Task: estimate the GGA-PBE result for VNiB$_{2}$ in Pnma, #62.
Answer: total magnetic moment per atom 0.00 μ_B/atom

Task: estimate the r2SCANh result for Sr2ZnMoO6 in I4/m.
Answer: E$_{form}$ -2.58 eV atom⁻¹

Task: estimate the r²SCAN result for BeB2C2 in Pmc21.
Answer: total magnetic moment per atom 0.00 μ_B/atom

Task: estimate the r2SCAN+U result for K$_{2}$Co$_{2}$O$_{5}$ in R$\bar{3}$m, #166.
Answer: cell volume per atom 16.0 Å³/atom

Q: What does r²SCAN give for Ni4CdP3 in Imm2?
A: The E$_{form}$ is -0.44 eV atom⁻¹.

Task: estimate the r²SCAN result for LiMo$_{3}$AsS$_{5}$ in Cm, #8.
Answer: crystal density 4.80 g/cm³, energy relative to the most stable decomposition products 13 meV atom⁻¹ and E$_{coh}$ 4.54 eV atom⁻¹

Q: What does the learned potential PET-MAD (on structures that it relaxed and DFT didn't) give for Li$_{2}$Si$_{2}$O$_{5}$ in P1, #1 (ion: Li, by: vacancy)?
A: The Li vacancy migration barrier from a machine-learned potential is 0.44 eV.

Task: estimate the HSE06 result for Sc$_{2}$TcO$_{5}$ in C2/m, #12.
Answer: total magnetic moment per atom 0.00 μ_B/atom

Task: estimate the GGA-PBE result for BaUSb$_{3}$ in I4/mmm, #139.
Answer: E$_{form}$ -0.34 eV atom⁻¹

Task: estimate the r²SCAN result for YBeZrN$_{3}$ in Cmcm, #63.
Answer: E$_{form}$ -1.64 eV atom⁻¹

Task: estimate the r²SCAN result for ZrTiSi in Pnma, #62 (remark: the magnetic order is undecided).
Answer: total magnetic moment per atom 0.33 μ_B/atom

Q: What does GGA-PBE give for LaIr$_{2}$P$_{2}$ in I4/mmm, #139?
A: The E$_{form}$ is -0.94 eV atom⁻¹.

Q: What does r2SCAN+rVV10 give for Li$_{3}$Cu$_{2}$Cr$_{5}$Se$_{10}$ in R3m, #160 (element: Cu)?
A: The computed electronic band gap of the fully Cu-deintercalated structure is 0.00 eV.

Q: What does HSE06 give for ThXeO$_{4}$F$_{4}$ in F$\bar{4}$3m, #216?
A: The computed minimum direct energy gap is 3.03 eV.

Q: What does r²SCAN give for KAgO$_{2}$ in Cmcm, #63?
A: The first-stage gravimetric O$_{2}$ release capacity is 8.9 %.

Q: What does r2SCAN+rVV10 give for NaBiTi$_{2}$O$_{6}$ in Cmc2$_{1}$, #36?
A: The lowest Γ-point optical vibrational wavenumber is 52 cm⁻¹ and the highest zone-centre phonon wavenumber with the longitudinal-optical (LO) correction is 879 cm⁻¹.

Measurements on Al2O3 (R-3c) find a shear modulus of 162 GPa (isotropic average) and a Young's modulus of 390 GPa (99.5% Al2O3 ceramic).
Q: What does r²SCAN give for alpha-Al2O3 in R-3c?
A: The modulus of rigidity is 165 GPa and the elastic modulus (E) is 407 GPa.

Q: What does r²SCAN give for SrPS3 in P21/c?
A: The total magnetic moment per atom is 0.00 μ_B/atom.

Task: estimate the GGA-PBEsol result for Li$_{4}$ZnF$_{6}$ in C2, #5 (compare: mixture).
Answer: V$_{PBEsol}$ 9.39 Å³/atom and formation energy calculated with the PBEsol functional -2.758 eV atom⁻¹

Q: What does GGA-PBE give for ordered Cs$_{0.5}$Li$_{0.5}$Cl in P4/nmm, #129?
A: The crystal density is 2.97 g/cm³, the energy relative to the most stable decomposition products is 14 meV atom⁻¹ and the E$_{coh}$ is 3.23 eV atom⁻¹.

Q: What does GGA-PBE give for SrMnBi2 in I4/mmm?
A: The E$_{form}$ is -0.33 eV atom⁻¹.

Task: estimate the r2SCAN+D4 result for C$_{8}$H$_{6}$O$_{4}$S$_{2}$ in P$\bar{1}$, #2.
Answer: cell volume per atom 10.8 Å³/atom

In the lab, NiBi3 (Pnma) shows a formation enthalpy of -8.001 kJ/mol (298.15 K, solution calorimetry in liquid Bi).
Q: What does r²SCAN give for NiBi$_{3}$ in Pnma, #62?
A: The E$_{form}$ is 0.03 eV atom⁻¹.

Q: What does r2SCAN+U give for Ac$_{2}$CoTiO$_{6}$ in C2/m, #12?
A: The total magnetic moment per atom is 0.00 μ_B/atom.

Task: estimate the r²SCAN result for ErMnC$_{2}$ in Amm2, #38.
Answer: cell volume per atom 12.3 Å³/atom

Task: estimate the GGA-PBE result for SrNiBN in P4/nmm.
Answer: cell volume per atom 13.4 Å³/atom

Task: estimate the r2SCAN+U+rVV10 result for Cs$_{2}$MnBr$_{5}$ in P4/mmm, #123.
Answer: crystal density 4.03 g/cm³ and energy relative to the most stable decomposition products 33 meV atom⁻¹

Q: What does r2SCAN+U give for SrLaFe$_{2}$O$_{6}$ in R$\bar{3}$, #148?
A: The ΔE for O$_{2}$ release is 1.52 eV per molecule and the first-stage gravimetric O$_{2}$ release capacity is 1.8 %.

Q: What does r2SCAN+rVV10 give for LiNdSb$_{2}$ in P4/nmm, #129 (remark: 4f moments left out)?
A: The total magnetic moment per atom is 0.00 μ_B/atom.

Q: What does r²SCAN give for Lu$_{6}$MnBi$_{2}$ in P$\bar{6}$2m, #189?
A: The crystal density is 10.57 g/cm³, the energy relative to the most stable decomposition products is -43 meV atom⁻¹, the E$_{coh}$ is 4.22 eV atom⁻¹ and the total DOS at the Fermi energy is 0.46 per eV per atom.

Q: What does r²SCAN give for BaZnH$_{4}$ in P2$_{1}$/m, #11?
A: The cell volume per atom is 14.0 Å³/atom.

Task: estimate the GGA-PBE result for TiCo3Si2 in P6/mmm.
Answer: total magnetic moment per atom 0.00 μ_B/atom